Calculated properties

Calculations on GeSiO4 [P321] (at 6 GPa) with r2SCAN meta-GGA yield a cell parameter a of 4.836 Å, a unit-cell parameter c of 8.827 Å, a crystallographic density D_x of 3.059 g/cc, an avg. NN distance r_NN of 1.646 Å, a smallest first-neighbour distance of germanium of 1.698 Å and a longest Ge–X distance (X = first-shell neighbor) of 1.731 Å.

With PBE+D3(BJ), we obtain for ordered Zr0.5Ti0.5Se2 [P2/m, monoclinic] (under biaxial strain of -0.5% in the (100) plane) a cell parameter a of 5.940 Å, a unit-cell parameter b of 3.595 Å, a unit-cell parameter c of 6.234 Å, a crystallographic density D_x of 5.676 g/cc, an avg. NN distance r_NN of 2.583 Å and a smallest first-neighbour distance of selenium of 2.566 Å.

With DFT (PBE), we obtain for fluorite-type SrCl2 [Fm-3m] a cell parameter a of 7.047 Å, a crystallographic density D_x of 3.009 g/cc and an avg. NN distance r_NN of 3.051 Å. As measured, it has a = 6.98 Å (C1 (fluorite or antifluorite type)) and a density of 3.05 g/cm³ (given as specific gravity).

Calculations on wurtzite BeS (P = 20 GPa) with DFT (PBE) yield a cell parameter a of 3.257 Å, a unit-cell parameter c of 5.389 Å, a crystallographic density D_x of 2.755 g/cc, an avg. NN distance r_NN of 2.002 Å, a smallest first-neighbour distance of sulfur of 2.002 Å and a longest S–X distance (X = first-shell neighbor) of 2.009 Å. Experimentally, BeS (cubic, F-43m) at ambient pressure has a density of 2.36 g/cm³ (298 K).

With DFT (PBE), we obtain for AgZnGaAs2 [P2/m, monoclinic] a cell parameter a of 4.217 Å, a unit-cell parameter b of 3.902 Å, a unit-cell parameter c of 6.326 Å, a crystallographic density D_x of 6.424 g/cc, an avg. NN distance r_NN of 2.688 Å and a conventional unit-cell parameter β of 102.7 degrees.

With DFT (PBE), we obtain for Zr3Ta3Pb4 [Amm2, orthorhombic] a cell parameter a of 3.682 Å, a unit-cell parameter b of 10.96 Å, a unit-cell parameter c of 11.11 Å, a crystallographic density D_x of 12.20 g/cc and an avg. NN distance r_NN of 2.910 Å.

Calculations on MgGeN2 [P3m1] (+1% biaxial strain in the (0001) plane) with DFT (PBE) yield a cell parameter a of 3.276 Å, a unit-cell parameter c of 5.384 Å, a crystallographic density D_x of 4.145 g/cc, an avg. NN distance r_NN of 1.901 Å, a smallest first-neighbour distance of nitrogen of 1.778 Å and a longest N–X distance (X = first-shell neighbor) of 2.170 Å. As measured, unstrained MgGeN2 (Pna21) has a density of 4.41 g/cm³ (X-ray density, X-ray powder diffraction).

With rev-vdW-DF2, we obtain for WMoTe4 [C2/m] (+1.6% uniaxial strain along [001]) a cell parameter a of 28.75 Å, a unit-cell parameter b of 3.525 Å, a unit-cell parameter c of 6.223 Å, a crystallographic density D_x of 8.525 g/cc, an avg. NN distance r_NN of 2.734 Å and a smallest first-neighbour distance of molybdenum of 2.732 Å.

With DFT (PBE), we obtain for ordered TiSe0.5S0.5 [Imm2, orthorhombic] (under biaxial strain of -1.5% in the (100) plane) a cell parameter a of 3.386 Å, a unit-cell parameter b of 6.527 Å, a unit-cell parameter c of 5.710 Å, a crystallographic density D_x of 5.441 g/cc, an avg. NN distance r_NN of 2.514 Å and a smallest first-neighbour distance of titanium of 2.513 Å.

Calculations on L12 PtNi3 [Pm-3m] with DFT (PBE) yield a cell parameter a of 3.654 Å, a crystallographic density D_x of 12.63 g/cc and an avg. NN distance r_NN of 2.584 Å. Experiment gives it a = 3.67 Å (cP4).

Calculations on VTaSe4 [P-6m2] (spins ferromagnetic) with PBE+D3(BJ) yield a cell parameter a of 3.367 Å, a unit-cell parameter c of 12.46 Å, a crystallographic density D_x of 7.436 g/cc and an avg. NN distance r_NN of 2.542 Å.

With DFT (PBEsol), we obtain for Ba2HfZrO6 [P4/mmm, tetragonal] (uniaxial strain ∥ [001]: +2.25%) a cell parameter a of 4.154 Å, a unit-cell parameter c of 8.534 Å, a crystallographic density D_x of 7.220 g/cc, an avg. NN distance r_NN of 2.257 Å, a smallest first-neighbour distance of hafnium of 2.077 Å and a mean ε_trans of -0.435 %.

With DFT (PBEsol), we obtain for MgLuIn3Tl3 [P-4m2, tetragonal] (under biaxial strain of +0.5% in the (001) plane) a cell parameter a of 4.562 Å, a unit-cell parameter c of 9.487 Å, a crystallographic density D_x of 9.729 g/cc, an avg. NN distance r_NN of 3.226 Å, a smallest first-neighbour distance of thallium of 3.226 Å and a longest Tl–X distance (X = first-shell neighbor) of 3.321 Å.

Calculations on CuAsF4 [Cmmm, orthorhombic] (P = 6 GPa) with DFT (PBEsol) yield a cell parameter a of 6.562 Å, a unit-cell parameter b of 6.760 Å, a unit-cell parameter c of 3.354 Å, a crystallographic density D_x of 4.787 g/cc, an avg. NN distance r_NN of 2.020 Å and a smallest first-neighbour distance of arsenic of 1.984 Å.

Calculations on Er2Si2O7 [C2/m] with DFT (PBEsol) yield a cell parameter a of 6.834 Å, a unit-cell parameter b of 8.888 Å, a unit-cell parameter c of 4.737 Å, a crystallographic density D_x of 5.924 g/cc, an avg. NN distance r_NN of 1.743 Å and a conventional unit-cell parameter β of 101.6 degrees. In the lab, Er2Si2O7 (C2/m) shows a = 6.854, b = 8.951, c = 4.717 Å (single crystal, 296.15 K, single-crystal X-ray diffraction, on the paper's own axes) and a density of 5.81 g/cm³ (type C (monoclinic), powder, X-ray density).

Calculations on B11 TiCu (P = 6 GPa) with DFT (PBE) yield a cell parameter a of 3.078 Å, a unit-cell parameter c of 5.851 Å, a crystallographic density D_x of 6.676 g/cc, an avg. NN distance r_NN of 2.570 Å, a smallest first-neighbour distance of copper of 2.532 Å and a longest Cu–X distance (X = first-shell neighbor) of 3.121 Å. Measurements on TiCu (amorphous) at ambient pressure find a density of 6.25 g/cm³. Measurements on TiCu (γ, tetragonal, P4/nmm) at ambient pressure find a = 3.13, c = 5.91 Å (X-ray powder diffraction).

Calculations on MoCo9 [P-6m2, hexagonal] with DFT (PBEsol) yield a cell parameter a of 2.512 Å, a unit-cell parameter c of 20.01 Å, a crystallographic density D_x of 9.508 g/cc, an avg. NN distance r_NN of 2.440 Å, a smallest first-neighbour distance of cobalt of 2.429 Å and a longest Co–X distance (X = first-shell neighbor) of 2.623 Å.

Calculations on MgCd3Se4 [Amm2] (+1.5% uniaxial strain along [100]) with DFT (PBE) yield a cell parameter a of 4.421 Å, a unit-cell parameter b of 8.702 Å, a unit-cell parameter c of 12.15 Å, a crystallographic density D_x of 4.812 g/cc, an avg. NN distance r_NN of 2.646 Å and a smallest first-neighbour distance of cadmium of 2.678 Å.

With r2SCAN meta-GGA, we obtain for vacancy-ordered double perovskite K2SnCl6 [Fm-3m, cubic] a cell parameter a of 9.998 Å, a crystallographic density D_x of 2.722 g/cc, an avg. NN distance r_NN of 2.684 Å and a minimum pair distance r_min around Sn sites of 2.441 Å. Experiment gives K2SnCl6 (Fm-3m) a = 10.003 Å (K2PtCl6 type) and a density of 2.71 g/cm³ (cubic).

Calculations on Na4AgCl5 [Immm, orthorhombic] with DFT (PBE) yield a cell parameter a of 4.022 Å, a unit-cell parameter b of 5.664 Å, a unit-cell parameter c of 19.98 Å, a crystallographic density D_x of 2.752 g/cc, an avg. NN distance r_NN of 2.822 Å and a smallest first-neighbour distance of sodium of 2.816 Å.

Calculations on BaCaSi4 [P2/m] with DFT (PBE) yield a cell parameter a of 5.209 Å, a unit-cell parameter b of 4.003 Å, a unit-cell parameter c of 6.873 Å, a crystallographic density D_x of 3.358 g/cc, an avg. NN distance r_NN of 2.654 Å and a conventional unit-cell parameter β of 91.06 degrees.

With r2SCAN meta-GGA, we obtain for ordered Ge1.5Si1.5N4 [Pm, monoclinic] (under biaxial strain of +1.6% in the (001) plane) a cell parameter a of 7.935 Å, a unit-cell parameter b of 3.041 Å, a unit-cell parameter c of 7.801 Å, a crystallographic density D_x of 4.245 g/cc, an avg. NN distance r_NN of 1.775 Å and a smallest first-neighbour distance of germanium of 1.814 Å.

Calculations on alpha-CuInSe2 (P = 1 GPa) with DFT (PBEsol) yield a cell parameter a of 5.738 Å, a unit-cell parameter c of 11.55 Å, a crystallographic density D_x of 5.873 g/cc, an avg. NN distance r_NN of 2.439 Å, a smallest first-neighbour distance of copper of 2.383 Å and a longest Cu–X distance (X = first-shell neighbor) of 2.383 Å. In experiments on CuInSe2 (I-42d) at ambient pressure, the density is 5.65 g/cm³ (298 K). In experiments on CuInSe2 (chalcopyrite, I-42d) at ambient pressure, a = 5.77 Å (X-ray diffraction).

With PBE+U, we obtain for BaInCrF7 [C2/c, monoclinic] a cell parameter a of 9.840 Å, a unit-cell parameter b of 9.889 Å, a unit-cell parameter c of 7.891 Å and a conventional unit-cell parameter β of 126.0 degrees.